compound  space group  theory  average volume per atom [Å3/atom]  experimental value
Ruddlesden-Popper Ba<sub>3</sub>Zr<sub>2</sub>S<sub>7</sub>  I4/mmm  r2SCAN+rVV10  26.6  volume = 26.55 Å³/atom (295 K, diffraction)
wurtzite AlN  P63mc  r2SCAN  10.4  volume = 10.43 Å³/atom (diffraction)
NaCd2InTe4  I-42m  r2SCAN+rVV10  36.0  -
Hf4TiN4  I4/m  r2SCAN  12.4  -